* hexagonal BaNiO₃ [P6₃mc, no. 186], Ir-for-Ni substitution, 1 in every 6 substituted: GAM net μ_spin per cell 1 μB, maximum local spin moment 0.677 μB
* zero-dimensional perovskite Cs₄PbBr₆ [R-3c, no. 167], Bi-for-Pb substitution, 1 in every 4 substituted: r²SCAN cell parameter a 13.79 angstrom, lattice constant c 17.55 angstrom, average bond length at the dopant site (6 nearest neighbors) 3.078 angstrom, ΔV_atom/V_atom 0.074 %
* MoI3 [Pmmn]: PBEsol+DMFT largest local d moment surviving at long times in the paramagnet 2.205 μB, largest unscreened (instantaneous) d-shell local moment 2.599 μB
* tetragonal Ta₂Sn [I4/mmm, no. 139], (100) surface, thickness t = 8.8 Å: r²SCAN surface energy per unit area 2.30 J/m2
* tetragonal ZrInSn₂ [P4/mmm, no. 123], (110) surface, thickness t = 8.2 Å: mBEEF (remark: doubtful) DOS within ~0.2 eV of EF 0.568 states/eV per atom
* monoclinic Cs₂HfCl₄Br₂ [C2/m, no. 12], (100) surface, thickness t = 19.1 Å: HSE calculated direct band gap 5.079 eV
* monoclinic Ti₂GeO₆ [C2/c, no. 15]: HSE electron band mass 1.52 m_0
* K2TlBr3 [Immm], (010) surface, 13.1 Å film: PET-OMat-S (machine-learned potential) surface energy per unit area 0.08 J/m2
* La3Cu4P4O2 [I4/mmm], (101) surface, 11.8 Å film: r²SCAN+rVV10 (remark: doubtful: it includes the strain energy of another functional's geometry) surface energy per unit area 1.27 J/m2
* orthorhombic Ta₅V₅Si₆ [Amm2, no. 38]: r²SCAN cell parameter a 4.926 angstrom, cell parameter along the b axis 12.55 angstrom, lattice constant c 7.390 angstrom
* tetragonal WIr₅Al₄ [P4/mmm, no. 123], (110) surface, thickness t = 4.1 Å: GGA-PBEsol surface energy per unit area 2.68 J/m2
* Ni5GaAs [P4/mmm], Co substituting for As, 1 in 4: r²SCAN+rVV10 substitution energy E_sub 2.92 eV
* half-Heusler HfRhAs, (110) surface, thickness t = 8.5 Å: r²SCAN electron work function 3.90 eV
* monoclinic LaBiO₄ [C2/c, no. 15]: GGA-PBEsol arithmetic mean of the Voigt and Reuss shear moduli 52.83 GPa, polycrystalline Young's modulus (Hill) 138.1 GPa, Voigt-Reuss-Hill Poisson ratio ν_VRH 0.307, isotropic aggregate VP 4.939 km s⁻¹, polycrystalline transverse sound velocity 2.606 km s⁻¹
* monoclinic Cd₃HgSe₄ [Pm, no. 6], neutral Se vacancy defect (site 3 of 4), 32-atom host supercell, chemical potentials taken from the elemental phases: GGA-PBEsol formation enthalpy 1.84 eV
* tetragonal Ca₄ZrPd₅ [P4/mmm, no. 123], (101) surface, thickness t = 10.1 Å: r²SCAN ⟨dNN⟩ 2.815 angstrom, distance between the top and bottom atomic planes of the slab 9.374 angstrom, minimum atomic pair distance r_min 2.630 angstrom
* monoclinic AgHg₂InSe₃S [Cm, no. 8]: r²SCAN density ρ 6.638 g/cm^3, ⟨dNN⟩ 2.565 angstrom, cell parameter a 8.639 angstrom, cell parameter along the b axis 8.620 angstrom, lattice constant c 7.361 angstrom, conventional unit cell angle β 125.4 deg
* tetragonal VRu₄Ge₃ [I4/mmm, no. 139], (100) surface, thickness t = 10.6 Å: HSE electron work function 4.70 eV
* Rb2OsF6 [Fm-3m], (110) surface, 12.2 Å film: HSE12 (remark: doubtful) calculated direct band gap 2.475 eV, maximum local spin moment 1.710 μB
* trigonal Fe₅Ge [P-3m1, no. 164]: GGA-PBEsol frequency of the lowest Γ-point optical mode (negative values denote imaginary frequencies) 168.8 1/cm
* 2H-MoTe₂: TPSSh calculated largest energy gap near the Fermi level 1.167 eV, calculated energy of the lowest unoccupied state relative to the highest occupied state 1.167 eV [experiment: band gap 0.88 eV (2H, 300 K, infrared measurement at ambient conditions)]
* orthorhombic Ba₂SrS₃ [Immm, no. 71], (100) surface, thickness t = 11.0 Å: vdW-DF3-opt2 valence band maximum below the vacuum level 4.01 eV
* monoclinic HfTi₅N₄O₆ [Cm, no. 8], Si-for-N substitution (site 1 of 4), 1 in every 12 substituted: TASK net μ_spin per cell 1 μB, maximum local spin moment 0.333 μB
* orthorhombic Ti₂Cr₂GaS₈ [Imm2, no. 44]: MS0 DOS within ~0.4 eV of EF 0.086 states/eV per atom, DOS spin polarization near EF 81.04 %, maximum local spin moment 2.850 μB